Calculated properties

r2SCAN meta-GGA run on Pt0.5Rh0.5 [Fm-3m], random solid solution finished: volume per atom = 14.5 Å^3/atom
r2SCAN meta-GGA run on Mn0.5Zn0.5Pd [P4/mmm], random solid solution finished: volume per atom = 14.4 Å^3/atom
r²SCAN+rVV10 run on orthorhombic H2 I1 S1 Tl1 [Pmma] finished: volume per atom = 28.6 Å^3/atom
r2SCAN meta-GGA run on rhombohedral Cr3 N2 [R-3c] finished: volume per atom = 9.8 Å^3/atom
r2SCAN meta-GGA run on Ba2Cu3O5 [Cmmm] finished: volume per atom = 14.9 Å^3/atom
r2SCAN meta-GGA run on orthorhombic As2 Bi1 Mn1 O8 [Imm2] finished: volume per atom = 12.7 Å^3/atom
r²SCAN+rVV10 run on Al4SbAs3 [P-43m] finished: volume per atom = 24.3 Å^3/atom
r2SCAN meta-GGA run on rhombohedral Al1 N1 Ti2 [R3m] finished: volume per atom = 13.1 Å^3/atom
r2SCAN meta-GGA run on pyrochlore lanthanum stannate finished: volume per atom = 14.0 Å^3/atom
r2SCAN meta-GGA run on orthorhombic Cu3 O5 Sr2 [Cmmm] finished: volume per atom = 13.2 Å^3/atom
r2SCAN meta-GGA run on rhombohedral CsBiF6 (cesium hexafluorobismuthate) [R-3] finished: volume per atom = 18.7 Å^3/atom; vs experiment: volume = 18.78 Å³/atom (diffraction)
r²SCAN+U+rVV10 run on Mg2VCl6 [C2/m] finished: volume per atom = 22.0 Å^3/atom
r²SCAN+rVV10 run on Ta2PdTe6 [C2/m] finished: volume per atom = 27.5 Å^3/atom
r²SCAN+rVV10 run on SnS1.741Te0.259 [P-3m1], random solid solution finished: volume per atom = 24.7 Å^3/atom
r²SCAN+U run on LaV0.25Y0.75O3 [P21/c], random solid solution finished: volume per atom = 14.5 Å^3/atom
r2SCAN meta-GGA run on Cu2CdSnSe0.417S3.583 [I-42m], random solid solution finished: volume per atom = 21.5 Å^3/atom
r2SCAN meta-GGA run on HfTaSi [I4/mcm], random alloy finished: volume per atom = 17.1 Å^3/atom
r2SCAN meta-GGA run on orthorhombic ScC (scandium monocarbide) [Pnma] finished: volume per atom = 12.4 Å^3/atom
r²SCAN+rVV10 run on MoSe1.267Te0.733 [P63/mmc], random solid solution finished: volume per atom = 22.7 Å^3/atom
r²SCAN+rVV10 run on rhombohedral Cd4 Mg1 S5 [R3m] finished: volume per atom = 24.5 Å^3/atom
r²SCAN+rVV10 run on Ag0.75Cu0.25InSe2 [I-42d], random solid solution finished: volume per atom = 26.7 Å^3/atom
r²SCAN+U run on monoclinic Bi12 Mn1 O20 [C2] finished: volume per atom = 16.1 Å^3/atom; vs experiment: Bi12 Mn1 O20 (I23): volume = 16.22 Å³/atom (293 K, diffraction)
r²SCAN+U+rVV10 run on monoclinic I3 Li1 Mn1 [C2/m] finished: volume per atom = 35.6 Å^3/atom
r2SCAN meta-GGA run on monoclinic La1 P3 Si1 [P21/c] finished: volume per atom = 22.1 Å^3/atom